Simulation summary

- TiNbSi<sub>2</sub>As<sub>2</sub> in P4mm: HSE06 density of states within about 0.4 eV of the Fermi level 0.245 states/eV per atom
- LiZrRhSn in F-43m, (110) surface, 6.8 Å film: HISS+SOC electron affinity 3.08 eV
- TiTaN in P3m1, P substituting for N, 1 in 9: HSE06 density of states within about 0.4 eV of the Fermi level 0.227 states/eV per atom
- CdSr<sub>3</sub>CaO<sub>5</sub> in Cm: r²SCAN mean distance from Sr to its 6 nearest neighbours 2.536 Å, mean distance from Ca to its 6 nearest neighbours 2.448 Å
- Fr2Ga3 in Fmmm: PBEsol calculated gap between filled and empty levels 0.000 eV
- Sc<sub>6</sub>Ir<sub>5</sub>Pt in Cmmm, (010) surface, 19.9 Å film: HSE06 density of states within about 0.2 eV of the Fermi level 0.439 states/eV per atom
- tetragonal WO3 in P4/ncc, Ti substituting for W, 1 in 8: HSE06 (remark: doubtful: it includes the strain energy of another functional's geometry) substitution energy 2.89 eV
- ScMnGe in P-62m, (10-10) surface, 16.9 Å film: PBEsol mean distance to the nearest neighbour 2.555 Å, distance between the film's outermost nuclei 15.77 Å, shortest distance between two atoms 2.437 Å
- CaPb<sub>3</sub>Zr<sub>4</sub>O<sub>12</sub> in P1, neutral Zr vacancy defect (Vac<sub>Zr</sub>) (site 2 of 4), 40-atom cell: LDA (remark: doubtful) calculated widest gap near the Fermi level 1.539 eV
- LaPd<sub>6</sub>Te<sub>2</sub> in I4mm: r²SCAN formation energy -0.55 eV per atom
- Ba<sub>2</sub>GaSnAs in P2<sub>1</sub>/m: HSE06 (remark: doubtful: the gap is so narrow that the bands may be inverted) electron effective mass 0.38 electron masses
- TaPt<sub>3</sub> in Pmmn: r²SCAN volume 15.6 Å³ per atom; vs experiment: volume 15.39 Å³/atom (diffraction)
- hexagonal diamond (C): PBEsol volume 5.6 Å³ per atom; vs experiment: volume 5.66 Å³/atom (diffraction)
- V<sub>3</sub>PtN in C2/m, (100) surface, 13.2 Å film: PBEsol surface energy 2.75 J/m²
- In<sub>3</sub>PAs<sub>2</sub> in P-3m1, (10-10) surface, 10.2 Å film: MS-B86bl work function 4.38 eV
- NbMo3S4Se4 in Pmm2, I substituting for S (next to 3 Mo), 1 in 16: optB88-vdW (remark: doubtful: it includes the strain energy of another functional's geometry) substitution energy 0.94 eV
- BaYB12 in P4/mmm, neutral B vacancy (site 1 of 3), 28-atom cell: WC density of states within about 0.4 eV of the Fermi level 0.181 states/eV per atom
- SrAu<sub>2</sub>Al<sub>2</sub> in I4/mmm, (100) surface, 6.5 Å film: HSE06 (remark: doubtful: it includes the strain energy of another functional's geometry) surface energy 1.00 J/m²
- Nb2CSb in R-3m, (11-20) surface, 11.4 Å film: MS-PBEl (remark: doubtful: it includes the strain energy of another functional's geometry) surface energy 1.95 J/m²
- Sr6Pt2Au in P-31m, (11-20) surface, 7.4 Å film: SOGGA density of states within about 0.2 eV of the Fermi level 0.616 states/eV per atom
- W<sub>2</sub>TiMoSi<sub>4</sub> in Pmm2, Cr substitutional on W (Cr<sub>W</sub>) (site 3 of 4), 1 in 8: HSEsol density of states within about 0.4 eV of the Fermi level 0.350 states/eV per atom
- orthorhombic ordered LaGa0.5Al0.5Si2 in Amm2: PBEsol (remark: doubtful) energy of mixing from La2GaAl5 and La2GaSi5 in the Amm2 structure -6.298 meV/atom
- Sc<sub>4</sub>Au<sub>3</sub>Sn in R-3m, (10-10) surface, 4.2 Å film: PET-MAD-S 1.6 (machine-learned potential) surface energy 1.27 J/m²
- BaCoO2 in P3121, (10-10) surface, 11.5 Å film: PBEsol work function 3.12 eV
- La<sub>4</sub>Sb<sub>3</sub>Bi in I4/mmm: HSE06 (remark: doubtful: it includes the strain energy of another functional's geometry) formation energy -1.47 eV per atom
- TiBi<sub>4</sub> in C2/c: r²SCAN-L density of states within about 0.2 eV of the Fermi level 0.671 states/eV per atom
- CoNi<sub>2</sub>InSb in P-6m2: r²SCAN calculated band gap 0.00 eV
- BaSnTi<sub>2</sub>O<sub>6</sub> in P4mm: PBEsol lattice constant a 3.879 Å, lattice constant c 8.459 Å
- Y2Ti2Ga2B in C2/m: r²SCAN formation energy -0.42 eV per atom
- MoW<sub>2</sub>Mn<sub>6</sub>Si<sub>3</sub> in C2/m: HSE06 volume 11.8 Å³ per atom
- La<sub>2</sub>AuGe in P4/mmm, (110) surface, 7.7 Å film: HSE06 density of states within about 0.2 eV of the Fermi level 0.561 states/eV per atom
- Pd<sub>2</sub>AuCu<sub>3</sub> in P4/mmm, (110) surface, 6.4 Å film: SOGGA density of states within about 0.2 eV of the Fermi level 0.396 states/eV per atom